First-principles data

DFT (PBE) gives Nb2ZrTiO8 (P-42m) (remark: doubtful: the cell is unstable against strain in DFT) a C11 of 371.9 GPa, a C12 of 176.6 GPa, a C13 of 142.7 GPa, a C33 of 295.0 GPa and a C44 of 1.00 GPa.
MACE-MPA-0 (machine-learned potential) gives LaO7ScSi2 (C2, monoclinic) (with the lattice vectors of LuScSi2O7) a lowest q = 0 optical phonon frequency ν_opt (minus sign if imaginary) of 61.63 cm⁻¹.
HSEsol gives zinc-blende Si0.5Ge0.5 (F-43m, cubic) a computed energy band gap of 1.11 eV. Experiment gives Si0.5Ge0.5 (alloy, amorphous) an optical gap of 1.43 eV (film, hydrogenated a-Si,Ge:H, about 50 at.% Ge, magnetron sputtered, Tauc plot).
r2SCAN+D3(BJ) gives Al3As2Sb (P3m1, trigonal) (under uniaxial strain of -1.5% in the [0001] direction) a strain energy Es of 2.211 meV atom⁻¹ and a uniaxial stress (+ tensile, − compressive) of -1.908 GPa.
DFT (PBE) gives a sheet of Hf2ZrSe6 (+3% biaxial strain in its plane) a conduction band minimum below the vacuum level of 4.97 eV.
PET-OMat-S (machine-learned potential) predicts that wurtzite indium(III) phosphide (P63mc, hexagonal) (under uniaxial strain of +4.5% in the [0001] direction) has a volume per atom of 27.2 Å^3/atom. In the lab, unstrained InP (F-43m) shows a volume of 25.27 Å³/atom (diffraction).
DFT (PBEsol) predicts that WMnO4 (Cmmm) (on the lattice of CrMnO4) has a DOS within ~0.2 eV of EF of 0.506 states/eV per atom, a spin polarization around the Fermi energy of -55.53 % and a largest local spin magnetic moment μ_spin of 2.086 Bohr magnetons. As measured, unstrained WMnO4 (P2/c) has an ordered moment of 4.42 μB (for Mn).
DFT (PBEsol) predicts that cesium auride (CsAu) (Pm-3m, cubic) (under uniaxial strain of -2.25% in the [111] direction) has a hole effective mass (harmonic mean over directions) of 0.100 m0.